First-principles data

| formula | space group | system | measured | functional | remark | ω_max(Γ) [cm^-1] |
|---|---|---|---|---|---|---|
| ordered Sr0.5Ca0.5Br | R-3m, rhombohedral | - | - | HSE06 | without LO-TO splitting | 150 |
| Ba3HfSnPbO9 | P3m1, trigonal | - | - | r2SCAN | without LO-TO splitting | 770 |
| lithium hydride | R3m, rhombohedral | ε_biax = -3% in the (0001) plane | unstrained LiH (Fm-3m): highest zone-centre phonon = 590.4 cm⁻¹ (zone-centre TO phonon) | r2SCAN+D4 | without LO-TO splitting | 1217 |
| VFe4Pd | F-43m, cubic | - | - | PBEsol | doubtful; without LO-TO splitting | 389 |
| CuInSiTe4 | I-4, tetragonal | - | - | r2SCAN | without LO-TO splitting | 349 |
| Cs3RbAu2P2 | Pm, monoclinic | - | - | HSE06 | without LO-TO splitting | 292 |
| SrCaAu2Ga2 | P-3m1 | -1.5% uniaxial strain along [1-100] | - | r2SCAN | without LO-TO splitting | 210 |
| K2AsF5 | I4mm, tetragonal | - | - | PBEsol | without LO-TO splitting | 612 |
| SrYCd4 | I-4m2, tetragonal | - | - | PBEsol | without LO-TO splitting | 177 |
| Rb2P2SO5 | Imm2, orthorhombic | - | - | PBEsol | without LO-TO splitting | 1222 |
| PdPtH6 | R-3, rhombohedral | ε_biax = +1.6% in the (10-10) plane | - | SevenNet-l3i5 (machine-learned potential) | without LO-TO splitting | 1661 |
| PbSnSSe | P2/m, monoclinic | under uniaxial strain of -0.5% in the [100] direction | - | PET-OMat-S (machine-learned potential) | without LO-TO splitting | 195 |
| Be3Mg5S6Se2 | P3m1 | - | - | MACE-MPA-0 (machine-learned potential) | without LO-TO splitting | 596 |
| CaSn2Se3 | Immm | +0.75% shear strain between [001] and [010] | - | PBEsol | without LO-TO splitting | 186 |
| anti-CdI2-type dititanium oxide | - | under +3% shear between [11-20] and [1-100] | - | r2SCAN | without LO-TO splitting | 503 |
| KRhO2 | R-3m | - | - | PBEsol | without LO-TO splitting | 512 |
| Mg2ZrCu | P4/mmm, tetragonal | - | - | EAM (force field) | without LO-TO splitting | 311 |
| ZrAlZn | I4mm | - | - | r2SCAN | without LO-TO splitting | 273 |
| SrAuCuGe2 | I-4m2, tetragonal | - | - | PET-OMat-S (machine-learned potential) | without LO-TO splitting | 199 |
| CuAl | Pmmm | on the lattice of PtAl | - | rVV10+SOC | without LO-TO splitting | 186 |
| Y2Cu2Zn | Immm | - | - | PET-MAD-S 1.6 (machine-learned potential) | without LO-TO splitting | 195 |
| SnPtS2Te2 | P2/m | -3.6% uniaxial strain along [100] | - | HSE06+D3(BJ) | without LO-TO splitting | 322 |
| TiIr | P4/mmm, tetragonal | - | - | LDA | without LO-TO splitting | 205 |
| tantalum dioxide | P42/mnm, tetragonal | constrained to the VO2 lattice | - | HSE06 | without LO-TO splitting | 977 |